{"compound": "hexagonal CdTe", "space_group": "P63mc", "method": "PET-OMAD-S+D3(BJ) (machine-learned potential)", "V/N [Å³ per atom]": 33.0, "experiment": "CdTe (F-43m): volume 34.01 Å³/atom (diffraction)"}
{"compound": "body-centered cubic Ag", "method": "SevenNet-0 (machine-learned potential)", "V/N [Å³ per atom]": 18.1, "experiment": "Ag (Fm-3m): volume 17.05 Å³/atom (293 K, diffraction)"}
{"compound": "VNbO4", "space_group": "Cmmm", "method": "CHGNet 0.3.0 (machine-learned potential)", "V/N [Å³ per atom]": 11.6}
{"compound": "ZrMoN2", "space_group": "P-6m2", "method": "RPBE", "V/N [Å³ per atom]": 11.2}
{"compound": "V3InN4", "space_group": "Pm-3m", "method": "PBEsol", "remark": "not the ground state", "V/N [Å³ per atom]": 9.7}
{"compound": "In3GaPSb2As", "space_group": "Pmm2", "system": "-3% uniaxial strain along [001]", "method": "r2SCAN", "V/N [Å³ per atom]": 29.2}
{"compound": "InBN2", "space_group": "Cm", "method": "PET-OMAD-S (machine-learned potential)", "V/N [Å³ per atom]": 10.1}
{"compound": "HfCl4", "space_group": "P2/c", "method": "LDA", "V/N [Å³ per atom]": 24.1, "experiment": "volume 27.35 Å³/atom (diffraction)"}
{"compound": "MnNBr", "space_group": "P-6m2", "system": "at a pressure of 4 GPa", "method": "r2SCAN+rVV10", "remark": "not the ground state", "V/N [Å³ per atom]": 17.0}
{"compound": "K3V3C2O12", "space_group": "P31m", "method": "PBE+U", "V/N [Å³ per atom]": 12.6}
{"compound": "TiVWGe6", "space_group": "P2", "system": "ε_[010] = +2.4%, uniaxial", "method": "PBE", "V/N [Å³ per atom]": 15.7}
{"compound": "ferroelectric LiNbO3", "space_group": "R3c", "system": "at 6 GPa", "method": "PBE", "V/N [Å³ per atom]": 10.4, "experiment": "LiNbO3 (R3c) at ambient pressure: volume 10.62 Å³/atom (diffraction)"}
{"compound": "Ca3MnNb2O9", "space_group": "P-3m1", "method": "PBE+U", "V/N [Å³ per atom]": 13.6}
{"compound": "ordered Mo0.4W0.6N", "space_group": "P-6m2", "method": "PET-OMat-S (machine-learned potential)", "V/N [Å³ per atom]": 10.3}
{"compound": "TaW2N3", "space_group": "P-6m2", "method": "LDA", "V/N [Å³ per atom]": 10.0}
{"compound": "CsSnBrI2 perovskite", "space_group": "P4/mmm", "system": "(001)-plane biaxial strain: +1.5%", "method": "PET-OMAD-S (machine-learned potential)", "V/N [Å³ per atom]": 44.4}
{"compound": "Ge5C7", "space_group": "Cm", "method": "PET-OMAD-S (machine-learned potential)", "V/N [Å³ per atom]": 12.3}
{"compound": "Mg3Cd", "space_group": "Pm-3m", "system": "+1.6% uniaxial strain along [001]", "method": "CHGNet 0.3.0 (machine-learned potential)", "V/N [Å³ per atom]": 22.1}
{"compound": "HfZrN2", "space_group": "R3m", "method": "PBEsol", "V/N [Å³ per atom]": 14.7}
{"compound": "Sr2ZrSnO6", "space_group": "I4/m", "method": "MACE-MPA-0 (machine-learned potential)", "V/N [Å³ per atom]": 14.0}
{"compound": "rutile NbO2", "method": "PET-OMat-S (machine-learned potential)", "V/N [Å³ per atom]": 12.3, "experiment": "NbO2 (I41/a): volume 11.71 Å³/atom (diffraction)"}
{"compound": "Sn8C5Ge3", "space_group": "Pm", "system": "at a pressure of 10 GPa", "method": "LDA", "V/N [Å³ per atom]": 16.6}
{"compound": "RbBiO2", "space_group": "C2/c", "method": "PET-MAD-S 1.6 (machine-learned potential)", "V/N [Å³ per atom]": 21.3}
{"compound": "TiWAgCu2", "space_group": "I4mm", "method": "MACE-MPA-0 (machine-learned potential)", "V/N [Å³ per atom]": 14.9}